At the DFT-PBE level, Cd₄Mg₃ZnTe₈ [I4̄m2, no. 119] (under 1.5 GPa pressure) shows a V/N of 34 A^3/atom.
According to PBE+U, Sr₆Gd₂In₄O₁₅ [C2, no. 5] has a V/N of 17 A^3/atom.
According to rev-vdW-DF2, MnTiO₂Br₂ [Pmm2, no. 25] has a V/N of 19 A^3/atom.
At the DFT-PBE level, Hf2ZrTiO8 [Pmm2] shows a V/N of 11 A^3/atom.
According to PET-OMat-S (machine-learned potential), WMo₆CrN₈ [Pm, no. 6] (under biaxial strain of +1% in the (001) plane) has a V/N of 10 A^3/atom.
According to DFT (LDA), Mg₂ZnO₃ [P3̄m1, no. 164] (under biaxial strain of +2.4% in the (0001) plane) has a V/N of 10 A^3/atom.
According to PBE+D3(BJ), AlB5N5As [Cm] has a V/N of 12 A^3/atom.
At the PET-OMat-S (machine-learned potential) level, ordered Zr₀.₄Ti₀.₆ [R3̄m, no. 166] shows a V/N of 19 A^3/atom.
At the PBE+D3(BJ) level, Mo₃TaS₈ [P6̄m2, no. 187] shows a V/N of 18 A^3/atom.
At the MACE-MPA-0 (machine-learned potential) level, ScGa3B4O12 [R32] shows a V/N of 10 A^3/atom.
Experiment gives unstrained MnS (F-43m) a volume of 21.95 Å³/atom (diffraction). According to PET-OMat-S (machine-learned potential), manganese monosulfide (MnS) [R3̄m, no. 166] (under biaxial strain of +1.2% in the (0001) plane) has a V/N of 16 A^3/atom.
According to PET-OMAD-S (machine-learned potential), Cu₂HgBr₄ [I4̄2m, no. 121] has a V/N of 27 A^3/atom.
In the lab, TiO2 (I41/amd) shows a volume of 11.36 Å³/atom (diffraction). According to SCAN, anatase titanium(IV) oxide [I4₁/amd, no. 141] has a V/N of 11 A^3/atom.
At the DFT-r2SCAN level, Ag₂CuAl [P3m1, no. 156] (under 2.5 GPa pressure) shows a V/N of 15 A^3/atom.
According to DFT-PBE, Cu3In2AlO6 [C2/m] has a V/N of 13 A^3/atom.
At the DFT-PBE level, LaBiAl₂O₆ [P4/nbm, no. 125] shows a V/N of 11 A^3/atom.
Experiment gives GdH3O3 (P63/m) a volume of 9.00 Å³/atom (diffraction). According to DFT-PBE, GdH₃O₃ [P6₃/m, no. 176] has a V/N of 9 A^3/atom.
According to DFT-PBE, GeSi₂N₄ [P2₁/m, no. 11] (under biaxial strain of -0.8% in the (001) plane) has a V/N of 11 A^3/atom.
According to DFT-PBE, NiNb₂Se₆ [P4₂/mnm, no. 136] has a V/N of 22 A^3/atom.
According to DFT-PBEsol, CoAl3 [P4/mmm] has a V/N of 14 A^3/atom.
At the DFT-PBE level, Au₄In₇Bi [Amm2, no. 38] shows a V/N of 25 A^3/atom.
At the DFT-PBE level, CsPbIClBr [Pmmm] shows a V/N of 44 A^3/atom.
At the DFT-PBEsol level, GaAlAsSb [R3m, no. 160] shows a V/N of 26 A^3/atom.
According to DFT (LDA), ordered Sn₀.₂₅Si₀.₂₅Ge₀.₅ [Cm, no. 8] (uniaxial [100] strain of +2%) has a V/N of 24 A^3/atom.